Simulation summary

half-Heusler BiMgNi (space group F-43m, #216) / linear response in PBEsol / electron-phonon coupling constant λ 0.28
cubic Sn3Yb (space group Pm-3m, #221) / linear response in PBEsol / electron-phonon coupling constant λ 0.20
orthorhombic Ge2Zr (space group Cmcm, #63) / linear response in r2SCAN / electron-phonon coupling constant λ 0.30
tetragonal LaNiPb (space group I41md, #109) / linear response in PBEsol / electron-phonon coupling constant λ 0.84
cubic AgLi2Pb (space group F-43m, #216) / linear response in PBEsol / electron-phonon coupling constant λ 0.45
cubic Cd2LaLu (space group Fm-3m, #225) / linear response in PBEsol / electron-phonon coupling constant λ 0.70
Zr5Sb3Se (space group P63/mcm) / linear response in r2SCAN / electron-phonon coupling constant λ 0.72
TiSeS (space group P-3m1) / linear response in PBEsol / electron-phonon coupling constant λ 0.46
cubic H3RhSr (space group Pm-3m, #221) / linear response in r2SCAN / electron-phonon coupling constant λ 0.22
Tl2PbSe3 (space group I4/mmm) / linear response in PBEsol / electron-phonon coupling constant λ 0.90
BaRh2P2 (space group I4/mmm) / linear response in PBEsol / electron-phonon coupling constant λ 0.49
orthorhombic BaSn (space group Cmcm, #63) / linear response in PBEsol / electron-phonon coupling constant λ 0.19
tetragonal Ag4CdPt4 (space group I4/mmm, #139) / linear response in PBEsol / electron-phonon coupling constant λ 0.14
hexagonal AgLuPb (space group P63mc, #186) / linear response in PBEsol / electron-phonon coupling constant λ 0.13
Cu4CdIn (space group F-43m) / linear response in PBEsol / electron-phonon coupling constant λ 0.40
hexagonal Ba5In3PbTl2 (space group P-6m2, #187) / linear response in PBEsol / electron-phonon coupling constant λ 0.49
tetragonal RbRh2Sb2 (space group I4/mmm, #139) / linear response in PBEsol / electron-phonon coupling constant λ 0.29
AuCu3-type Sn3Th (space group Pm-3m, #221) / linear response in PBEsol / electron-phonon coupling constant λ 0.59
orthorhombic GaPt (space group Pnma, #62) / linear response in PBEsol / electron-phonon coupling constant λ 0.42
cubic HgSr (space group Pm-3m, #221) / linear response in PBEsol / electron-phonon coupling constant λ 0.36
tetragonal CaP2Ru2 (space group I4/mmm, #139) / linear response in r2SCAN / electron-phonon coupling constant λ 0.29
tetragonal Au2Ba3 (space group P4/mbm, #127) / linear response in PBEsol / electron-phonon coupling constant λ 0.26
orthorhombic Ag2Hg (space group Immm, #71) / linear response in PBEsol / electron-phonon coupling constant λ 0.28
K2LiPb6 (space group P-3m1) / linear response in PBEsol / electron-phonon coupling constant λ 0.55
hexagonal BaSn5 (space group P6/mmm, #191) / linear response in PBEsol / electron-phonon coupling constant λ 0.82; vs expt.: electron–phonon coupling constant 0.77 (single crystal, by McMillan's formula, McMillan equation with mu* = 0.15)
tetragonal Bi2Zr (space group I4/mcm, #140) / linear response in PBEsol / electron-phonon coupling constant λ 0.17
ErNb4C5 (space group R-3m) / linear response in r2SCAN / electron-phonon coupling constant λ 1.03
CsCl-type LaMg / linear response in PBEsol / electron-phonon coupling constant λ 0.49
ThZrP2 (space group R-3m) / linear response in PBEsol / electron-phonon coupling constant λ 0.35
tetragonal Ge2Ir2Th (space group P4/nmm, #129) / linear response in PBEsol / electron-phonon coupling constant λ 0.68
orthorhombic HfRhSi (space group Pnma, #62) / linear response in PBEsol / electron-phonon coupling constant λ 0.60
InNTi2 MAX phase / linear response in r2SCAN / electron-phonon coupling constant λ 0.44